Calculated properties

We ran MACE-MPA-0 (machine-learned potential) on monoclinic Zn<sub>3</sub>Cd<sub>3</sub>MgO<sub>7</sub> (Cm, monoclinic) and found that its formation energy is -1.54 eV/atom.
We ran GGA-PBE on trigonal NbZr<sub>2</sub>N<sub>3</sub> (P-3m1, trigonal) (remark: doubtful: it includes the strain energy of another functional's geometry) and found that its formation energy is -1.49 eV/atom.
We ran GGA-PBEsol on monoclinic TiWV<sub>2</sub>O<sub>8</sub> (Pm, monoclinic) and found that its formation energy is -2.53 eV/atom.
We ran MACE-MPA-0 (machine-learned potential) on tetragonal ordered NaTa<sub>0.5</sub>Nb<sub>0.5</sub>O<sub>3</sub> (P4/mmm, tetragonal) and found that its formation energy is -2.68 eV/atom.
When trigonal ordered Ta<sub>0.75</sub>Nb<sub>0.25</sub>P (P3m1, trigonal) is calculated with GGA-PBE, the formation energy is -0.13 eV/atom.
We ran PET-OMAD-S (machine-learned potential) on ZrTaGe₂ (Pmmm) and found that its formation energy is -0.38 eV/atom.
Experimentally, IrSi (Pnma) has a formation enthalpy of -129 kJ/mol. We ran PW91 on cubic IrSi (iridium monosilicide) (Pm-3m, cubic) and found that its formation energy is -0.20 eV/atom.
We ran rSCAN on Ba3RhMn2O9 (R3m) (remark: doubtful: it includes the strain energy of another functional's geometry) and found that its formation energy is -2.36 eV/atom.
When hexagonal MoVTe<sub>4</sub> (P-6m2, hexagonal) is calculated with MACE-MPA-0 (machine-learned potential) (remark: doubtful: it includes the strain energy of another functional's geometry), the formation energy is -0.29 eV/atom.
When tetragonal SnZrPb<sub>2</sub>O<sub>6</sub> (I4/m, tetragonal) is calculated with SevenNet-0 (machine-learned potential), the formation energy is -1.96 eV/atom.
When monoclinic Bi<sub>2</sub>SbGaTe<sub>6</sub> (Cm, monoclinic) is calculated with rev-vdW-DF2, the formation energy is -0.17 eV/atom.
When trigonal Ni<sub>3</sub>Pt<sub>2</sub>Ge<sub>2</sub>Si<sub>3</sub> (P3m1, trigonal) is calculated with DFT-LDA (remark: doubtful: it includes the strain energy of another functional's geometry), the formation energy is -0.13 eV/atom.
When Sn3MoSe4Te4 (P3m1) is calculated with GGA-PBE (remark: doubtful: it includes the strain energy of another functional's geometry), the formation energy is -0.06 eV/atom.
We ran GGA-PBEsol on orthorhombic PbMoCSn (Pmm2, orthorhombic) and found that its formation energy is 0.76 eV/atom.
When trigonal V<sub>3</sub>Zr<sub>3</sub>C<sub>4</sub> (P3m1, trigonal) is calculated with optB88-vdW (remark: doubtful: it includes the strain energy of another functional's geometry), the formation energy is -0.51 eV/atom.
When tetragonal ordered Mg<sub>0.2</sub>Hg<sub>0.8</sub>S (I-4m2, tetragonal) is calculated with GGA-PBEsol, the formation energy is -0.42 eV/atom.
When trigonal GeSSe (P3m1, trigonal) is calculated with PBE+D3(BJ), the formation energy is -0.25 eV/atom.
We ran GGA-PBEsol on orthorhombic Hf<sub>2</sub>ScLaO<sub>7</sub> (Immm, orthorhombic) (C2 atomic arrangement with 67% mixed pairs) (remark: doubtful: the cells may differ in a second way, such as a distortion that only some of them made, so their differences needn't come from the stated change) and found that its formation energy is -3.60 eV/atom.
We ran GGA-PBEsol on tetragonal Ni<sub>3</sub>Zr<sub>2</sub>Ca<sub>2</sub>O<sub>8</sub> (I4/mmm, tetragonal) and found that its formation energy is -2.04 eV/atom.
We ran GGA-PBEsol on monoclinic AgNaO<sub>4</sub> (P2/m, monoclinic) (remark: doubtful) and found that its formation energy is -0.46 eV/atom.
We ran PET-OMAD-S+D3(BJ) (machine-learned potential) on trigonal ordered In<sub>0.25</sub>Ga<sub>0.75</sub>Se<sub>0.25</sub>S<sub>0.75</sub> (P3m1, trigonal) and found that its formation energy is -0.62 eV/atom.
We ran PBE+D3(BJ) on monoclinic Sb<sub>2</sub>BP<sub>2</sub>As (Cm, monoclinic) and found that its formation energy is 0.20 eV/atom.
When tetragonal Sr<sub>2</sub>AlNbO<sub>6</sub> (strontium aluminum niobate) (I4/m, tetragonal) is calculated with GGA-PBEsol, the formation energy is -3.10 eV/atom.
We ran GGA-PBEsol on cubic LiPF<sub>4</sub> (P-43m, cubic) and found that its formation energy is -2.08 eV/atom.